DFT results

rigid-ion Morse (force field) gives Ti₂CaBaO₆ in P4/mmm (-2.4% (110) biaxial strain) a volume of 11.7 Å³/atom. SevenNet-0 (machine-learned potential) predicts that InAg in P-6m2 (ε_[11-20] = -2%, uniaxial) has a volume of 21.6 Å³/atom. WC predicts that alpha-Zr in P63/mmc has a volume of 22.4 Å³/atom. As measured, it has a volume of 23.28 Å³/atom (diffraction). GFN1-xTB (tight binding) gives NaCl-type gallium mononitride a volume of 11.0 Å³/atom. In the lab, GaN (P63mc) shows a volume of 11.52 Å³/atom (diffraction). DFT (PBEsol) gives GaScAl2O6 in Pmma (Pmma order with 67% unlike pairs) a volume of 9.4 Å³/atom. rigid-ion Morse (force field) gives TiMgGeO₅ in Amm2 (+1.2% (010) biaxial strain) a volume of 11.4 Å³/atom. rev-vdW-DF2 predicts that lithium indate in P4/mmm has a volume of 10.4 Å³/atom. SevenNet-0 (machine-learned potential) gives HfSc₂CaO₆ in P4/mmm a volume of 12.6 Å³/atom. DFT (PBEsol) predicts that NiMnAsBr in P3m1 (under an applied pressure of 8 GPa) has a volume of 15.2 Å³/atom. DFT (PBEsol) predicts that BaCaHf2O6 in P4/mmm (at 9 GPa) has a volume of 13.3 Å³/atom. PBEsol+D3(BJ) predicts that Cd₂TeSe in P-4m2 (-4.5% (001) biaxial strain) has a volume of 29.5 Å³/atom. DFT-LDA predicts that LaSb₂As₃ in P-6m2 (+1.5% (10-10) biaxial strain) has a volume of 25.6 Å³/atom. DFT (PBEsol) predicts that Ag₃AsSe₃ in R3c has a volume of 22.2 Å³/atom. In experiments on it, the volume is 23.06 Å³/atom (diffraction). DFT (PBE) predicts that rutile niobium(IV) oxide has a volume of 12.0 Å³/atom. Experiment gives NbO2 (I41/a) a volume of 11.72 Å³/atom (diffraction). DFT (PBEsol) gives hafnium(III) nitride in P6₃/mmc (+1.5% (0001) biaxial strain) a volume of 11.7 Å³/atom. When unstrained HfN (Fm-3m) is measured, the volume is 11.53 Å³/atom (diffraction). PBE+D3(BJ) predicts that Al₃P₂As in P3m1 has a volume of 21.1 Å³/atom. DFT (PBE) predicts that TiSiSb2O in Cm has a volume of 22.3 Å³/atom. MACE-MPA-0 (machine-learned potential) predicts that SiGe in Iba2 (+1.2% (001) biaxial strain) has a volume of 20.1 Å³/atom. DFT-LDA predicts that Li2PtPdZn4 in R-3m (-3% uniaxial strain along [11-20]) has a volume of 13.1 Å³/atom. DFT (PBE) predicts that VTaO₅ in I4mm has a volume of 17.4 Å³/atom. In experiments on VTaO5 (Pnma), the volume is 16.19 Å³/atom (diffraction). DFT (PBEsol) predicts that SnZrSr₂O₆ in I4/m (-2.4% (100) biaxial strain) has a volume of 13.1 Å³/atom. MACE-MPA-0 (machine-learned potential) gives Pd₃IrSi₄ in Pm (ε_[001] = +3%, uniaxial) a volume of 14.8 Å³/atom. r2SCAN+D4 gives BiAlO₃ in R-3 (+1.2% (0001) biaxial strain) a volume of 14.2 Å³/atom. DFT (PBEsol) gives barium iron tantalate in Fm-3m a volume of 13.2 Å³/atom.